Calculated properties

Compound  Symmetry  System  Functional  Cell volume per atom [Å³ per atom]  experiment
Mg$_2$PbSn$_2$S$_5$ (magnesium lead tin sulfide)  I4/mmm  (001) biaxial strain, ε = +1%  PET-OMat-S (machine-learned potential)  23.4  -
Ba2ScNbO6  Amm2  -  r2SCAN  14.2  -
Pb3Se2Te  C2/c  -  r2SCAN  31.3  -
ordered Sn$_{0.4}$Ge$_{0.6}$Te  C2/m  -  PBE  29.2  -
CdMgSSe  P3m1  -  PBEsol  25.4  -
ordered Zr$_{0.25}$Ti$_{1.75}$N  Amm2  -2% uniaxial deformation along [001]  PBE  12.7  -
w-boron arsenide  -  -  MS2  13.6  BAs (F-43m): volume = 13.63 Å³/atom (diffraction)
NbBiCl  R3m  -  PBE+D3(BJ)  23.4  -
PdMoSe$_4$ (palladium molybdenum selenide)  P2/m  -  r²SCAN+rVV10  21.1  -
YSc$_2$InN$_4$ (yttrium scandium indium nitride)  I4/mmm  -  PBE  12.8  -
Hf$_2$SnSiO$_8$  Cmm2  (010) biaxial strain, ε = -0.75%  MACE-MPA-0 (machine-learned potential)  11.2  -
ordered Hf$_{0.25}$Zr$_{0.75}$Si  Pm  -  PBEsol  17.2  -